DFT results

## Na4Ni3Sb2O10 (C2/m, No. 12)
r²SCAN+U results
remark: the magnetic order is undecided
largest atomic moment: 1.69 μB
magnetisation: 0.32 T
lead of parallel spins over the best other order: 0.0 meV per magnetic atom

## perovskite Mn2CrSbO6
r²SCAN+U results
largest atomic moment: 4.21 μB
magnetisation: 0.00 T
lead of parallel spins over the best other order: -20 meV per magnetic atom
measured: ordered moment = 4.8 μB (for Mn, 2 K, neutron powder diffraction)

## LuCo5 (F-43m, No. 216)
r²SCAN results
largest atomic moment: 1.96 μB
magnetisation: 1.19 T
size of the spin polarisation at Fermi level: 74 %
lead of parallel spins over the best other order: 126 meV per magnetic atom

## RbCuFeS2 (I-4m2)
r²SCAN+rVV10 results
largest atomic moment: 3.09 μB
magnetisation: 0.00 T
lead of parallel spins over the best other order: -25 meV per magnetic atom